With GGA-PBEsol, we obtain for H2TeO3 (P1) (at 5 GPa) (remark: doubtful) a hole eff. mass (directional harmonic avg.) of 1.807 m_e.

Calculations on ordered CdSe0.5Te0.5 (#156) (P = 4 GPa) with LDA yield a mean atomic volume of 28.2 Å³ per atom.

With MACE-MPA-0+D3(BJ) (machine-learned potential), we obtain for BaO6BrCl (#9) (remark: without LO-TO splitting) a highest optical phonon frequency at Γ of 914 cm-1.

Calculations on α-CsPbI3 (Pm-3m) with r²SCAN yield a mean atomic volume of 51.2 Å³ per atom. When CsPbI3 (Pnma) is measured, the volume is 44.51 Å³/atom (295 K, diffraction).